Task: estimate the MACE-MPA-0+D3(BJ) (machine-learned potential) result for lutetium niobium oxide (LuNbO₄) (P2/c) ((001) in-plane biaxial strain of +0.75%).
Answer: energy relative to the unstrained structure 1.138 meV per atom and average in-plane normal stress (+ tensile, − compressive) 2.002 GPa

Q: What does PBE+D3(BJ) give for S₄SbV (P6₃/mmc) (ISPIN = 1)?
A: The average DOS within approximately ±0.4 eV of the Fermi level is 0.645 states/eV per atom and the energy difference E − EFM (reference initialized as FM) is 74.31 meV per V atom.

Q: What does MACE-MPA-0 (machine-learned potential) give for Ga6N5As (P3m1)?
A: The polycrystalline shear modulus in the Voigt-Reuss-Hill approximation is 56.71 GPa, the polycrystalline Young's modulus (Hill) is 145.6 GPa, the elastic stiffness constant C11 is 202.5 GPa, the elastic stiffness constant C12 is 61.16 GPa, the elastic stiffness constant C13 is 65.55 GPa and the elastic stiffness constant C33 is 222.2 GPa.

Task: estimate the GGA-PBEsol result for AlO₄P (I4̄) (+2.4% uniaxial deformation along [110], cell otherwise fixed) (remark: without LO-TO splitting).
Answer: maximum zone-center phonon frequency (no LO-TO splitting) 1102 cm-1

Task: estimate the MACE-MPA-0+D3(BJ) (machine-learned potential) result for GaIn₃S₂Se₂ (R3m) ((0001) in-plane biaxial strain of +1%).
Answer: energy relative to the unstrained structure 1.721 meV per atom and average in-plane normal stress (+ tensile, − compressive) 0.994 GPa

Task: estimate the GGA-PBE result for HfO₈Si₂Sn (I4̄m2).
Answer: hole conductivity effective mass (directional harmonic mean) 2.349 m0

Q: What does PET-OMat-S (machine-learned potential) give for Ga3Al3As5Sb (P3m1)?
A: The average volume per atom is 24.7 Å^3/atom.

Task: estimate the GGA-PBEsol result for CsCl-type TlBr (Pm-3m).
Answer: average volume per atom 29.8 Å^3/atom
As measured, it has a volume of 31.52 Å³/atom (diffraction).

Task: estimate the HSE06@PBE result for rocksalt MgTe (-2% uniaxial deformation along [111]).
Answer: computed E_gap 0.93 eV
In experiments on unstrained MgTe (F-43m), the band gap is 3.67 eV (2 K).

Q: What does r²SCAN give for Cs2Pb2BrCl5 (I4/mmm)?
A: The computed E_gap is 2.30 eV.

Task: estimate the SevenNet-l3i5 (machine-learned potential) result for tin silicide (SnSi₁₁) (Cm) ((001) in-plane biaxial strain of +1.5%).
Answer: average volume per atom 21.9 Å^3/atom

Q: What does GGA-PBEsol give for SSe₂Sn₃ (P3̄m1) (pressurized to 4.5 GPa)?
A: The relative volume change is -6.575 %.

Q: What does GGA-PBEsol give for AlCdFS₂ (P4/mmm)?
A: The average volume per atom is 16.1 Å^3/atom.

Q: What does GFN1-xTB (tight binding) give for As₂In₆P₃Sb (P31m) ((0001) in-plane biaxial strain of +1%) (remark: without LO-TO splitting)?
A: The maximum zone-center phonon frequency (no LO-TO splitting) is 323 cm-1.

Q: What does non-SCC DFTB (tight binding) give for 4H-SiC (P63mc) (started as P63mc (form 2))?
A: The ΔE (vs. Imm2 phase) is -590.5 meV per atom.

Q: What does optB88-vdW give for Y2FeAl3 (R-3m) (remark: doubtful: it includes the strain energy of another functional's geometry)?
A: The formation energy per atom is -0.44 eV/atom.

Task: estimate the SevenNet-l3i5 (machine-learned potential) result for beryllium zinc chloride (Be₂ZnCl₆) (C222).
Answer: formation energy per atom -1.27 eV/atom

Q: What does GGA-PBE give for cubic perovskite O₃PbSn (Pm3̄m) (pressurized to 9 GPa)?
A: The computed smallest direct gap is 3.001 eV.
Experimentally, O3PbSn (Fd-3m) at ambient pressure has a band gap of 2.8 eV (powder, UV-vis diffuse reflectance).

Task: estimate the SevenNet-0 (machine-learned potential) result for strontium zirconium titanium oxide (Sr₃ZrTi₂O₉) (P3̄m1).
Answer: formation energy per atom -3.19 eV/atom

Q: What does GGA-PBE give for cobalt nickel silicide (Co₂NiSi₆) (I4/mmm) ((110) in-plane biaxial strain of -0.8%)?
A: The average DOS within approximately ±0.2 eV of the Fermi level is 0.254 states/eV per atom, the energy relative to the unstrained structure is 1.128 meV per atom and the average in-plane normal stress (+ tensile, − compressive) is -1.640 GPa.

Task: estimate the r²SCAN result for B2NAs (P-4m2).
Answer: length of lattice vector a 2.991 angstrom, unit-cell parameter c 4.280 angstrom, crystal density 4.795 g cm⁻³, mean NN distance 1.783 angstrom, shortest center-to-vertex distance in the As coordination polyhedron 1.976 angstrom and longest As bond length in the first coordination shell 1.976 angstrom

Task: estimate the PBEsol+D3 result for KRbAu2 (Fm-3m) (-0.8% biaxial strain in the (001) plane) (remark: without LO-TO splitting).
Answer: maximum zone-center phonon frequency (no LO-TO splitting) 125 cm-1

Q: What does GGA-PBEsol give for indium copper tantalum oxide (InCuTa₂O₆) (R32)?
A: The average volume per atom is 12.0 Å^3/atom.

Task: estimate the r²SCAN result for Hf3Cu4Ga2 (P-62m).
Answer: average volume per atom 15.5 Å^3/atom